Computed values

crystal & symmetry & system & lab value & method & remark & ΔE$_f$ [eV per atom] \\
\hline
Al$_3$Pt$_2$ & P-3m1 & - & formation enthalpy = -475 kJ/mol (quoted from the de Boer and Pretorius compilations) & DFT-PBE & - & -0.98 \\
LaTaO4 & I-4m2 & - & - & MS2 & doubtful: it includes the strain energy of another functional's geometry & -3.11 \\
vacancy-ordered double perovskite Cs$_2$WCl$_6$ & - & - & formation enthalpy = -1446 kJ/mol, or -1.665 eV/atom (298 K, combustion calorimetry) & LAK & doubtful: it includes the strain energy of another functional's geometry & -1.67 \\
HfZrAs2Br2 & - & sheet & - & PET-MAD-S 1.6 (machine-learned potential) & - & -1.00 \\
VTaGe$_4$ & Pmc2$_1$ & - & - & PET-OMat-S (machine-learned potential) & - & -0.15 \\
BeLu$_2$P$_2$S & P-6m2 & - & - & DFT-r2SCAN & - & -1.19 \\
Mn$_2$Ni$_3$Sb & P-3m1 & - & - & DFT-PBE & - & -0.07 \\
Ca$_6$Sb$_3$Br$_2$Cl & P31m & - & - & LAK & doubtful: it includes the strain energy of another functional's geometry & -1.57 \\
LiGaS$_2$ & P3m1 & - & - & RPBE & doubtful: it includes the strain energy of another functional's geometry & -0.67 \\
α′-NaV$_2$O$_5$ & - & - & - & DFT-PBEsol & - & -2.39 \\
Ti$_2$VCN$_2$ & Imm2 & - & - & DFT-PBEsol & - & -1.42 \\
HfZr2GeO8 & P-4m2 & - & - & DFT-PBE & - & -2.86 \\